Simulation summary

When TaWS4 (space group Pm) is calculated with rev-vdW-DF2, the theoretical band gap is 0.00 eV.

When rock salt ZnO is calculated with PBEsol+D3, the volume is 9.5 Å³ per atom. Measurements on ZnO (P63mc) find a volume of 11.80 Å³/atom (diffraction).

We ran PBEsol on Mo (space group Im-3m) and found that its density of states within about 0.2 eV of the Fermi level is 0.622 states/eV per atom and its mean Fermi velocity is 7.975 10⁵ m/s.

We ran MACE-MPA-0+D3(BJ) (machine-learned potential) on the (11-20) surface plane of wurtzite InSb (slab thickness = 4.7 Å) and found that its surface energy is 0.50 J/m².

We ran r²SCAN on a V<sub>Sc</sub><sup>0</sup> center (site 1 of 2) in scandium aluminum nitride (Sc<sub>3</sub>AlN<sub>4</sub>) (space group #12) (32-atom supercell, elemental reference states) (remark: doubtful: it includes the strain energy of another functional's geometry) and found that its defect formation energy is 9.65 eV.

When a freestanding sheet of W<sub>3</sub>S<sub>4</sub>Se<sub>2</sub> (space group #8) (2-layer slab) is calculated with PBE+D3(BJ) (remark: doubtful), the ionization potential is 5.57 eV.

We ran PBEsol on Cl substituting for B in YB2C2 (space group P4/mbm) (1 in 16) and found that its density of states within about 0.4 eV of the Fermi level is 0.153 states/eV per atom.

When a P<sub>O</sub> center (4-fold site) in hafnium oxide (HfO<sub>2</sub>) (space group #61) (substitution level 1/32) is calculated with PBEsol, the substitution energy is 9.09 eV.

When a Cd<sub>Pd</sub> center (next to 2 Ag, 4 Au and 6 Pd) in intermetallic Pd<sub>2</sub>AuAg (space group #10) (substitution level 1/16) is calculated with PBEsol, the lattice constant a is 4.853 Å, the lattice constant b is 2.814 Å, the lattice constant c is 4.886 Å, the mean distance from the doped site to its 12 nearest neighbours is 2.835 Å and the change in volume per atom is 0.795 %.

When a freestanding sheet of Ge<sub>2</sub>SSe (space group #11) (3-layer slab) is calculated with HSE06@PBE, the theoretical smallest direct gap is 1.756 eV. Experimentally, bulk Ge2SSe (alloy, Pnma) has a smallest direct gap of 1.38 eV (polarised absorption and photoreflectance).

When MgAl3Si8 (space group R-3m) is calculated with PET-OMat-S (machine-learned potential), the volume is 18.1 Å³ per atom.

We ran PET-OMAD-S (machine-learned potential) on Sb substituting for Nb in TaNbW2C4 (space group P3m1) (1 in 4) and found that its substitution energy is 6.23 eV.

When In<sub>4</sub>AlSb<sub>4</sub>As (space group #1) is calculated with PBE, the volume is 33.6 Å³ per atom.

We ran PBEsol+D3(BJ) on the (001) surface of MgO (space group Fm-3m) (17.0 Å film) and found that its electron affinity is 1.63 eV. Experiment gives MgO (Fm-3m) an electron affinity of 1 eV.

We ran PBE on AlB2-type ScB2 (space group P6/mmm) (remark: doubtful: it includes the strain energy of another functional's geometry) and found that its energy of formation is -0.85 eV per atom. In experiments on it, the formation enthalpy is -63.3 kcal/mol (298 K).

We ran MACE-MPA-0 (machine-learned potential) on the (010) surface plane of marcasite-type CrSb<sub>2</sub> (slab thickness = 13.5 Å) and found that its surface energy is 0.67 J/m².

We ran HSE06 on the (100) surface of Al2PAs (space group P-4m2) (6.0 Å film) and found that its electron affinity is 4.96 eV.

We ran PET-MAD-S 1.6 (machine-learned potential) on In<sub>2</sub>Ga<sub>2</sub>SbAs<sub>3</sub> (space group #6) and found that its shear modulus (Hill average) is 29.12 GPa, its Young's modulus (Hill average) is 74.15 GPa, its highest zone-centre vibration of the computed cell is 254.3 cm⁻¹, its energy of mixing from InGaSb2 and InGaAs2 in the R3m structure is 21.19 meV/atom, its Poisson's ratio (Hill average) is 0.273 and its Vickers hardness (empirical estimate) is 4.397 GPa.

We ran PBE on a P<sub>Ge</sub> center in GeSi<sub>3</sub> (space group #156) (-1.5% biaxial strain in the (0001) plane, 1/9 doping) and found that its substitution energy is 0.18 eV.

We ran PBE on the (110) surface plane of intermetallic CoCu<sub>2</sub> (space group #225) (slab thickness = 9.8 Å) and found that its net moment is 0.60 μB per atom.

When a P<sub>Te</sub> center (site 4 of 5) in As<sub>3</sub>SbSeTe<sub>5</sub> (space group #1) (substitution level 1/15) is calculated with PBEsol, the lattice constant a is 4.022 Å, the lattice constant b is 6.988 Å, the lattice constant c is 9.846 Å, the mean distance from the doped site to its 6 nearest neighbours is 2.798 Å and the change in volume per atom is -2.211 %.

We ran r2SCAN+D3(BJ) on a freestanding sheet of Hf<sub>2</sub>SSe<sub>3</sub> (space group #6) (2-layer slab) and found that its hole mass (harmonic mean over directions) is 0.210 m_e.

We ran PET-OMAD-S (machine-learned potential) on the (110) surface plane of NaCl-type LaSe (slab thickness = 6.4 Å) and found that its surface energy is 0.72 J/m².

When intermetallic Li<sub>5</sub>In<sub>4</sub> (space group #164) is calculated with r²SCAN (remark: doubtful: it includes the strain energy of another functional's geometry), the energy of formation is -0.38 eV per atom.

When hafnium titanium zirconium oxide (Hf<sub>2</sub>TiZrO<sub>8</sub>) (space group #111) is calculated with MACE-MPA-0 (machine-learned potential), the volume is 11.0 Å³ per atom.

We ran LDA on a freestanding sheet of tin platinum sulfide (SnPtS<sub>4</sub>) (space group #10) (3-layer slab) and found that its hole mass (harmonic mean over directions) is 0.815 m_e.

We ran HSE06@PBE on the (001) surface of cerussite (PbCO3) (space group Pnma) (17.1 Å film) and found that its theoretical band gap is 4.96 eV. Experimentally, bulk PbCO3 (Pnma) has a band gap of 4.4 eV.

When the (11-20) surface of Ti2C (space group R-3m) (6.2 Å film) is calculated with LDA, the density of states within about 0.2 eV of the Fermi level is 1.105 states/eV per atom.

We ran SevenNet-l3i5 (machine-learned potential) on the (100) surface plane of HgZn<sub>4</sub>Se<sub>4</sub>Te (space group #44) (slab thickness = 4.2 Å) and found that its surface energy is 0.20 J/m².

When a sheet of Hf2ZrTiS8 (space group P2/m) (2 layers) is calculated with PBE+D3(BJ), the electron affinity is 5.59 eV.

We ran PBE on NiAs-type SnCu (space group #194) and found that its volume is 19.3 Å³ per atom. Experiment gives SnCu (P63/mmc) a volume of 19.33 Å³/atom (diffraction).

We ran LDA on intermetallic MoWPt<sub>3</sub>Au<sub>3</sub> (space group #107) (remark: doubtful: it includes the strain energy of another functional's geometry) and found that its energy of mixing from Mo2Pt3Au3 and W2Pt3Au3 in the P4mm structure is -1.513 meV/atom.